Calculations on TaPt (R-3m) with DFT-PBEsol yield a volume of 16.1 Å³/atom.
With DFT-r2SCAN, we obtain for Ga5N3As2 (R3m) (under 2.5 GPa pressure) a lattice constant a of 3.471 Å, a lattice constant c of 43.52 Å, a density of 5.929 g/cm³, a mean distance to the nearest neighbour of 2.058 Å, a shortest distance from Ga to its first shell of neighbours of 1.922 Å and a longest distance from Ga to its first shell of neighbours of 2.367 Å.
Calculations on CrFeCoPb (F-43m) with r2SCAN+rVV10 yield a formation energy of 0.59 eV/atom.
With DFT (LDA), we obtain for cubic perovskite CsHgF3 (Pm-3m) ((111) biaxial strain, ε = -3.6%) a volume of 17.8 Å³/atom. Experimentally, unstrained CsHgF3 (Pm-3m) has a volume of 19.09 Å³/atom (diffraction).
Calculations on NaTlS5 (Cm) with DFT-PBEsol yield a lowest optical phonon at the zone centre (negative if imaginary) of 44.39 cm⁻¹, a mean electronic relative permittivity of 6.698 and a long-wavelength refractive index (mean over directions) of 2.588.
With r2SCAN+D4+SOC, we obtain for B3GaP4 (P3m1) a volume of 13.4 Å³/atom.
Calculations on Cs3F2Br (P-3m1) with DFT-PBEsol yield a volume of 31.8 Å³/atom.
Calculations on ZrNi6Al (P4/mmm) with DFT (LDA) yield a volume of 11.3 Å³/atom.
With DFT-HSE06, we obtain for Ba2IrO3 (Immm) a density of states within about 0.2 eV of the Fermi level of 0.232 states/eV per atom.
With DD-r2SCANH, we obtain for anatase TiO2 (under +1.5% shear between [001] and [100]) a theoretical smallest direct gap of 4.293 eV. Measurements on unstrained TiO2 (anatase, I41/amd) find a smallest direct gap of 3.5 eV.
Calculations on Cd2SSe (P-4m2) ((110) biaxial strain, ε = +1.5%) with PBEsol on HSE06 bands + SOC yield an electron mobility at 300 K (mean over directions) of 536.7 cm²/(V s), an electron mobility at 300 K (in the strained plane, on average) of 536.2 cm²/(V s), an electron mobility at 300 K (normal to the strained plane) of 537.6 cm²/(V s), a hole mobility at 300 K (mean over directions) of 50.00 cm²/(V s), a hole mobility at 300 K (in the strained plane, on average) of 40.67 cm²/(V s) and a hole mobility at 300 K (normal to the strained plane) of 68.67 cm²/(V s).
With DFT-r2SCAN, we obtain for Cu2InAlS4 (I-42m) a lattice constant a of 5.416 Å, a lattice constant c of 10.74 Å, a density of 4.188 g/cm³ and a mean distance to the nearest neighbour of 2.306 Å.
With PET-MAD-S 1.6 (machine-learned potential), we obtain for NiAs-type ScTe (P63/mmc) a lowest optical phonon at the zone centre (negative if imaginary) of 118.7 cm⁻¹.
Calculations on V3W (Fm-3m) with DFT-HSE06 yield a volume of 13.7 Å³/atom.
Calculations on HfO2 (P42/nmc) with PET-OMAD-S (machine-learned potential) yield a mean lattice thermal conductivity at 300 K of 4.063 W/(m K), a lattice thermal conductivity across the c axis at 300 K of 4.221 W/(m K), a lattice thermal conductivity along the c axis at 300 K of 3.745 W/(m K) and a mean lattice thermal conductivity at 300 K with a single isotope of each element of 4.066 W/(m K). When HfO2 (monoclinic, P21/c) is measured, the thermal conductivity is 1.14 W/(m K). When HfO2 (phase not stated) is measured, the thermal conductivity is 1.14 W/(m K) (298 to 698 K) and the thermal conductivity is 1.7 W/(m K) (298 K, typical insulator ceramic, specific gravity 9.0).
With DFT-PBEsol, we obtain for IrAsTe (P213) a lowest optical phonon at the zone centre (negative if imaginary) of 100.2 cm⁻¹, a mean lattice thermal conductivity at 300 K of 22.37 W/(m K) and a mean lattice thermal conductivity at 300 K with a single isotope of each element of 22.95 W/(m K).
With DFT-r2SCAN, we obtain for LiScAlBiO6 (R3) (uniaxially strained by +1.5% along [1-100]) a lattice constant c of 13.80 Å, a density of 5.777 g/cm³, a mean distance to the nearest neighbour of 1.971 Å, a shortest distance from Al to its first shell of neighbours of 1.901 Å, a longest distance from Al to its first shell of neighbours of 1.975 Å and a mean transverse strain of -0.415 %.
With r2SCAN+D3(BJ), we obtain for InGa4BP6 (P3m1) a hole mass (harmonic mean over directions) of 0.302 m_e.
Calculations on Hf3SnS8 (P2) with DFT-PBEsol yield a formation energy of -1.19 eV/atom.
With DFT-PBEsol, we obtain for Lu2RuNi3 (R-3m) a formation energy of -0.44 eV/atom.
With HISS, we obtain for TiMnRhPb (F-43m) a longitudinal speed of sound in a polycrystal of 5.401 km/s, a transverse speed of sound in a polycrystal of 3.038 km/s and an elastic Debye temperature of 406.2 K.
With PET-OMat-S (machine-learned potential), we obtain for Sc2GeTe (R-3m) a shear modulus (Hill average) of 37.55 GPa, a Young's modulus (Hill average) of 94.02 GPa, an energy relative to the P63/mmc structure of 20.46 meV/atom, a Poisson's ratio (Hill average) of 0.252, a longitudinal speed of sound in a polycrystal of 4.701 km/s and a transverse speed of sound in a polycrystal of 2.707 km/s.
With PET-MAD-S 1.6 (machine-learned potential), we obtain for Cs2SrCaBr6 (Fm-3m) (remark: without LO-TO splitting) a highest zone-center phonon frequency of 209 cm-1.
Calculations on Mg3ScAg4 (P4/mmm) with MACE-MPA-0 (machine-learned potential) yield an elastic constant C44 of 40.17 GPa, a Poisson's ratio (Hill average) of 0.310, a longitudinal speed of sound in a polycrystal of 3.961 km/s, a transverse speed of sound in a polycrystal of 2.078 km/s and an elastic Debye temperature of 258.7 K.